According to r2SCAN meta-GGA, KIO3 (space group No. 161) has a volume of 18 Å³ per atom. Measurements on KIO3 (P1) find a volume of 17.78 Å³/atom (diffraction).